Computed values

We ran PBEsol on Lu2Se (lutetium selenide) in P6_3/mmc and found that its volume is 25 Å³/atom.
We ran r2SCAN on garnet-type Ca3Sc2Ge3O12 and found that its bulk modulus is 131 GPa.
When NaCu(SO4)F in C2/c is calculated with r2SCAN+U, the energy of formation is -1.8 eV/atom.
We ran r2SCAN+rVV10 on chalcopyrite CdSiAs2 (temperature: 600) and found that its lattice thermal conductivity along c at 600 K by the Boltzmann equation in r2SCAN is 2.98 W/(m K).
When Rh2HfSi (rhodium hafnium silicide) in Cmcm is calculated with r2SCAN, the width of the hyperbolic range of photon energy is 0.00 eV, the chroma C* is 4, the lightness L* is 77, the redness a* is 3, the yellowness b* is 3 and the least plasma energy over polarisations is 3.08 eV.
We ran r2SCAN on chalcopyrite CuGaTe2 in I-42d and found that its lattice thermal conductivity along a at 300 K by the Boltzmann equation in r2SCAN is 11.86 W/(m K), its lattice thermal conductivity along b at 300 K by the Boltzmann equation in r2SCAN is 11.86 W/(m K), its lattice thermal conductivity along c at 300 K by the Boltzmann equation in r2SCAN is 11.88 W/(m K), its free path beyond which half of the heat is carried at 300 K by the Boltzmann equation in r2SCAN is 175.9 nm, its mean lattice thermal conductivity with one isotope of each element at 300 K by the Boltzmann equation in r2SCAN is 12.11 W/(m K) and its share of the heat-carrying phonons' scattering that is by four-phonon collisions at 300 K by the Boltzmann equation in r2SCAN is 14.9 %. When CuGaTe2 (I-42d) is measured, the thermal conductivity is 0.064 W/(cm K) (chalcopyrite) and the thermal conductivity is 6.7 W/(m K) (300 K, less the electrons' part, lattice part).
We ran PBEsol, with HSE06's band energies on CuZn2AlTe4 (copper zinc aluminum telluride) in I-42m and found that its acoustic phonons' share of the electrons' resistance, to the nearest 5% is 5 %, its momentum relaxation time of electrons is 110 fs, its electron mobility from full matrix elements, along the best axis is 1300 cm²/(V s), its size of the Seebeck coefficient with 10¹⁸ electrons per cm³, by that model is 220 μV/K, its electrons' density-of-states mass on HSE06's bands is 0.14 mₑ and its electron mobility in the basal plane, where the crystal is tetragonal, trigonal or hexagonal is 1300 cm²/(V s).
When Mg4VO5 (magnesium vanadium oxide) in C2/m is calculated with r2SCAN+U, the lowest optical vibration is 230 cm⁻¹.
When Mn2VO5 (manganese vanadium oxide) in C2/m is calculated with r2SCAN+U, the bulk modulus is 67 GPa.
We ran r2SCAN on the (001) surface of Li2Si3O7 in Pbcm and found that its surface energy is 0.4 J/m2.
When the (210) surface of Sr3CaO4 in Pm-3m is calculated with r2SCAN, the surface energy is 1.0 J/m2.
When Cu2ZnGeTeS3 in P1 is calculated with r2SCAN, the net moment is 0.0 μB/atom.